formula	symmetry	system	theory	remark	result	experimental value
Sb2AsS2	No. 12	(100) plane strained biaxially by +3%	HSE06+D3	-	computed min. direct gap 0.849 eV; E(ε) − E(0) 10.07 meV atom⁻¹; direction-averaged in-plane stress σ_ip (positive for tension) 2.196 GPa	-
C4H10NO5Re	No. 29	1 GPa	rVV10	-	mean atomic volume 9 Å³/atom	C4H10NO5Re (Pca21) at ambient pressure: volume 9.40 Å³/atom (100 K, diffraction)
intermetallic Pt4AgZn3	No. 139	-	DFT (r2SCAN)	-	mass per unit volume 15.27 g/cc; mean NN distance 2.674 Å; length of lattice vector a 4.032 Å; unit-cell parameter c 14.50 Å; average of the 12 shortest interatomic distances from the Ag site 2.805 Å	-
Mg2NiGaO6	R3	-0.5% biaxial strain in the (0001) plane	DFT-PBEsol	-	mean atomic volume 10 Å³/atom	-
orthorhombic SrSnO3	Pnma	+3.6% shear strain between [001] and [010]	r2SCAN+D3(BJ)-ATM	-	hole effective mass (harmonic mean over directions) 1.829 m0; E(ε) − E(0) 4.792 meV atom⁻¹; shear stress 3.233 GPa	-
ScPt2Zn2	P4/mmm	on the lattice of LaPt2Zn2	MACE-MPA-0 (machine-learned potential)	-	elastic modulus C11 91.38 GPa; elastic modulus C12 10.01 GPa; elastic modulus C13 55.24 GPa; elastic modulus C33 181.8 GPa; elastic modulus C44 -8.37 GPa	-
Li2Ta2SeTe3	P3m1	-	DFT (r2SCAN)	doubtful	electron effective mass 0.46 m0	-
barium gallium niobium oxide Ba2GaNbO6	No. 123	-2.4% strain along [100], no Poisson relaxation	DFT (r2SCAN)	doubtful	electron effective mass 0.44 m0	-
intermetallic PtRh3Al4	No. 229	at the lattice parameters of PtNi3Al4	LAK	-	computed VBM–CBM gap 0.0 eV	-
CdPtSn	F-43m	on the lattice of MgPtSn	hybrid DFT (HSE06)	-	computed VBM–CBM gap 0.0 eV	-
Cr2C	Fddd	-4.5% biaxial strain in the (001) plane, other dimensions held	DFT-PBEsol	-	DOS within ~0.4 eV of E_F 0.678 states/eV per atom; E(ε) − E(0) 105.6 meV atom⁻¹; direction-averaged in-plane stress σ_ip (positive for tension) -47.16 GPa	-
intermetallic MnZn12	No. 204	-	DFT-PBEsol	-	DOS within ~0.4 eV of E_F 0.406 states/eV per atom; spin polarization near E_F -8.93 %; max. atomic spin moment m_s 2.302 μB	-
SrMg5Bi4	P-3m1	-	DFT-PBEsol	-	E_f -0.4 eV per atom	-
sodium nickel oxide Na3NiO2	No. 136	opposite spins on successive (001) layers	mBEEF	-	computed VBM–CBM gap 1.3 eV	-
strontium calcium tungsten nitride SrCa2WN4	No. 31	-	DFT (r2SCAN)	-	lowest photon energy hν with α ≥ 10 μm⁻¹ 3.648 eV; reflectance (589 nm) 17.27 %; refractive index at a wavelength of 589 nm 2.422; absorption index k at 589 nm 0.000; refractive index at a wavelength of 193 nm 2.323; absorption index k at 193 nm 1.427	-
intermetallic V5W3Pd4	No. 107	I4mm-ordered, unlike-pair fraction 67%	HISS	-	DOS within ~0.4 eV of E_F 0.472 states/eV per atom	-
krypton (Kr)	No. 194	8 GPa	r2SCAN+D3(BJ)	-	mean atomic volume 28 Å³/atom	-
AlSCl	R3m	-	HSE06+D3	-	computed min. direct gap 5.215 eV; G_VRH 12.82 GPa; isotropic Young's modulus in the Voigt–Reuss–Hill (VRH) scheme 32.49 GPa; elastic modulus C11 91.25 GPa; elastic modulus C12 25.77 GPa; elastic modulus C13 4.21 GPa	-
Ga4Al2P3As3	Pm	+2.4% uniaxial strain along [100]	r2SCAN+D3(BJ)	-	hole effective mass (harmonic mean over directions) 0.208 m0	-
intermetallic TiMoCo6	No. 187	8 GPa	DFT-PBEsol	-	DOS within ~0.2 eV of E_F 0.890 states/eV per atom	-
SrCa3Hf4Sb8	R-3m	at 2 GPa	DFT-PBEsol	-	DOS within ~0.4 eV of E_F 0.254 states/eV per atom	-
C10H18Br2N4S2Sn	P-1	-	PET-OMAD-S+D3(BJ) (machine-learned potential)	-	softest optical mode frequency at q = 0 (negative if unstable) 17.04 1/cm	-
ordered Cs0.5K0.5HI2	No. 97	-	DFT-PBEsol	-	mean atomic volume 38 Å³/atom	-
Li2HgSnS2Te2	No. 5	[010], [001] shear strain component = +3.6%	hybrid DFT (HSE06)	-	mean NN distance 2.545 Å; minimum first-shell distance around Li 2.423 Å; maximum distance from Li to its first-shell neighbors 2.800 Å	-